AgMg₂InTe₄ (I4̄2m, No. 121); hybrid DFT (HSE06); calculated bandgap energy: 2.05 eV
HfOS (P2₁3, No. 198); hybrid DFT (HSE06); calculated bandgap energy: 4.00 eV
SrCu₃Se₃ (R3̄, No. 148); hybrid DFT (HSE06); calculated bandgap energy: 0.00 eV
Pd₅Se (C2/m, No. 12); DFT (r2SCAN); calculated bandgap energy: 0.00 eV
MgHfBr₆ (P3̄1c, No. 163); hybrid DFT (HSE06); calculated bandgap energy: 4.30 eV
KNaLaNbO₅ (P4/nmm, No. 129); hybrid DFT (HSE06); calculated bandgap energy: 5.07 eV
Cu₁₈Sc₁₇AlO₃₆ (P3̄m1, No. 164); r2SCANh; calculated bandgap energy: 3.33 eV
In₂GeTe (I4̄2d, No. 122); hybrid DFT (HSE06); calculated bandgap energy: 0.50 eV
SrWN₃ (C2/c, No. 15); DFT (r2SCAN); calculated bandgap energy: 1.73 eV
PdSi₇O₁₆ (C2, No. 5); r2SCAN0; calculated bandgap energy: 2.80 eV
Bi₂GeTe₄ (R3̄m, No. 166); HSE06+D3; calculated bandgap energy: 0.77 eV [lab value: band gap = 0.23 eV]
ordered MgSe₀.₅S₀.₅ (R3̄m, No. 166); HSEsol; calculated bandgap energy: 2.88 eV
Bi₁₇In₇O₃₆ (P1, No. 1), NSP calculation; r2SCANh; calculated bandgap energy: 3.25 eV
Mn₃Ga₂O₈ (C2/m, No. 12); HSEsol; calculated bandgap energy: 2.51 eV
Zn₃WN₄ (Pmn2₁, No. 31); DD-RSH-CAM with spin-orbit coupling; calculated bandgap energy: 4.21 eV [lab value: band gap = 4.0 eV (powder, diffuse reflectance)]
Si₁₆OS₃₁ (C2, No. 5); B3LYP; calculated bandgap energy: 4.83 eV